CsScCdBr6 (P312), (11-20) face, film thickness 14.0 Å by HISS (remark: doubtful: it includes the strain energy of another functional's geometry) => surface energy 0.1 J/m²
Cd3ZnS3Te (Cm), (010) surface, 10.3 Å film by DFT-HSE06 => average distance from each atom to its closest neighbor 2.458 Å, film thickness t from the outermost nuclear positions 9.396 Å, smallest interatomic separation 2.275 Å
ZrTiB (Cm) by HISS => average DOS within approximately ±0.4 eV of the Fermi level 0.465 states/eV per atom, enthalpy of mixing ΔH_mix from the C2/m end members Zr2B and Ti2B 69.50 meV atom⁻¹
TiMnIrGe (F-43m), (110) face, film thickness 6.3 Å by DFT-PBEsol => work function Φ 4.6 eV
In5GaP6 (C2), (100) face, film thickness 18.5 Å by DFT (LDA) => E_vac − E_VBM 5.2 eV
ordered Zr0.5Ti1.5N (Amm2), (010) face, film thickness 10.4 Å by MACE-MPA-0 (machine-learned potential) => surface energy 2.0 J/m²
Y2ZnIn, (110) film, about 8 Å thick, with Cd for the outermost In by vdW-DF3-opt2 => work function Φ 3.9 eV
CoNi5PdSb (I212121) by PET-OMat-S (machine-learned potential) => G_VRH 57.34 GPa, VRH-averaged elastic modulus E 154.7 GPa, Γ-point frequency of the computational cell's topmost phonon branch 256.8 cm-1, enthalpy of mixing ΔH_mix from the P4/mmm end members CoNi6Sb and CoPd6Sb 21.09 meV atom⁻¹, Poisson's ratio ν_H in the Hill approximation 0.349, polycrystalline longitudinal elastic wave velocity v_l 5.069 km s⁻¹
ZrTiAg, film with its surfaces parallel to the (101) planes, ≈10-Å-thick layer by HSE12 => computed bandgap energy 0.0 eV
Ti2SiAsTe2 (P-4m2) by HSE06+D3(BJ) => computed bandgap energy 0.0 eV
Ti2Ni3Cu3 (R32), (10-10) surface, 9.8 Å film by SOGGA (remark: doubtful: it includes the strain energy of another functional's geometry) => surface energy 2.4 J/m²
Sr6ZnBi2 (P-62m) by MACE-MPA-0 (machine-learned potential) => V/N 39 Å^3/atom
LaCoGeN (P4/nmm), (100) surface, 3.8 Å film by r2SCAN+rVV10 => average DOS within approximately ±0.2 eV of the Fermi level 0.363 states/eV per atom, spin polarization near the Fermi level -14.27 %, largest atomic spin magnetic moment 1.395 Bohr magnetons
WNi3Pt3Cu5 (Cm) by DFT-PBEsol => E_f -0.1 eV atom⁻¹
Ge3AsP2 (C2/m), Al substituting for Ge (next to 1 Ge and 3 P), 1 in 18 by DFT (LDA) (remark: doubtful: it includes the strain energy of another functional's geometry) => substitution energy E_sub -0.5 eV
ordered Ta0.5Nb0.5P (Pc), neutral Nb interstitial (Nb_i), 32-atom supercell by DFT-PBEsol => computed electronic gap between occupied and empty levels 0.000 eV
Zr2GaC (R3m), (11-20) face, film thickness 9.9 Å by DFT-HSE06 => average DOS within approximately ±0.2 eV of the Fermi level 0.473 states/eV per atom
Sr2RhZn (R3m) by DFT-r2SCAN => lattice parameter a 4.334 Å, c-axis lattice parameter 24.03 Å, crystallographic density D_x 4.377 g/cm^3, average distance from each atom to its closest neighbor 2.856 Å, smallest interatomic separation 2.502 Å
SmOF (Pnma) by DFT-HSE06 => net magnetic moment μ 1.7 μB/atom
Pd12Zn3Bi (P4/mmm), neutral Bi-on-Pd antisite defect (Bi_Pd) (site 3 of 5), 32-atom supercell by DFT-r2SCAN => mean outward NN displacement Δr around the defect 0.025 Å, maximum atomic displacement in the host lattice 0.095 Å
Ti5TaCo6, (010) film, about 12 Å thick ({110} on the underlying cubic axes), with Ni for the outermost Co by DFT-PBEsol => average distance from each atom to its closest neighbor 2.462 Å, thickness d from the bottommost to the topmost atom 10.71 Å, distance from a substituted site to the nearest host atom in the film 2.461 Å
La2Fe2Al2C (C2/m), (010) face, film thickness 4.2 Å by r2SCAN+rVV10 => work function Φ 3.4 eV
VAu3 (P63/mmc), (10-10) surface, 9.9 Å film by MACE-MPA-0 (machine-learned potential) (remark: not the ground state) => surface energy 0.8 J/m²
SrPtAs (P-6m2), (11-20) face, film thickness 8.5 Å by HSEsol => work function Φ 3.7 eV
ScNb2Si2 (P4/mbm), (100) surface, 17.1 Å film by DFT-r2SCAN => surface energy 2.7 J/m²
Li3AcAsP (C2/m) by DFT-r2SCAN => aggregate shear-wave velocity V_S 2.868 km s⁻¹, Debye temperature from elastic wave velocities 348.1 K
Ta2RuFe3 (P63/mmc), neutral missing Fe atom (V_Fe), 36-atom supercell by DFT-r2SCAN => average DOS within approximately ±0.4 eV of the Fermi level 0.976 states/eV per atom, spin polarization near the Fermi level 3.35 %, total spin moment per cell 39.26 Bohr magnetons, largest atomic spin magnetic moment 2.621 Bohr magnetons
Ca2HgI4 (R-3m), neutral Ca-on-I antisite defect (Ca_I) (site 1 of 2), 28-atom supercell, referenced to the pure elements by DFT (LDA) (remark: doubtful: it includes the strain energy of another functional's geometry) => defect formation energy 4.4 eV
CaPbF6 (Fm-3m) by PBEsol+D3 => computed electronic gap between occupied and empty levels 3.817 eV
La3TlC (Pm-3m), neutral missing La atom (V_La), 35-atom supercell, referenced to the pure elements by DFT-PBEsol => defect formation energy 2.1 eV
InNbO4 (P2/c) by DFT-PBEsol => V/N 12 Å^3/atom [measured: volume = 11.96 Å³/atom (diffraction)]
ordered TlCl0.6Br0.4 (C2/m), (010) face, film thickness 4.4 Å by DFT-PBEsol => E_vac − E_VBM 5.5 eV